{"formula": "Sr2SeS", "sg": "P4/mmm", "case": "(100) surface, ending in half a plane of SrSe over SrS, from the bulk band edges", "xc": "hybrid DFT (HSE06)", "EA [eV]": 2.13}
{"formula": "Ni2GeSi", "sg": "#31", "case": "neutral vacant Ge site (VGe), Ge-rich limit", "xc": "DFT (r2SCAN)", "defect formation energy [eV]": 1.49}
{"formula": "Cu2CdSiS4(010) slab", "sg": "#31", "case": "2 S termination above 2 Cu, from the bulk band edges", "xc": "DFT (r2SCAN)", "EA [eV]": 3.77}
{"formula": "YFe2O4(10-17) slab", "sg": "#166", "case": "O termination above half a layer of Fe and O", "xc": "DFT (r2SCAN)", "directionally averaged tensile surface stress [N/m]": 1.6}
{"formula": "Ge4Se3S(1-12) slab", "sg": "#2", "case": "SeS termination above 2 Se and 4 Ge, from the bulk band edges", "xc": "r2SCAN+rVV10", "EA [eV]": 4.23}
{"formula": "cubic K2TeCl6", "sg": "Fm-3m", "xc": "r2SCAN+rVV10", "V/N [A^3/atom]": 28.1, "experiment": "volume = 28.96 Å³/atom (diffraction)"}
{"formula": "C5H5CoN5O3(100) slab", "sg": "#2", "case": "half a layer of H termination above half a layer of N, C, H, C, half a layer of C, H, C, N, O, C, half a layer of N, half a layer of H and N, from the bulk band edges", "xc": "hybrid DFT (HSE06)", "ionization potential [eV]": 6.17}
{"formula": "HoCuAl(11-21) slab", "sg": "#189", "case": "2 Cu termination above 2 Ho and, on the other side, Al termination above Cu", "xc": "DFT (r2SCAN)", "average surface energy of the two slab faces [J/m2]": 1.41, "mean tensile surface stress τ (in-plane average) [N/m]": 1.0}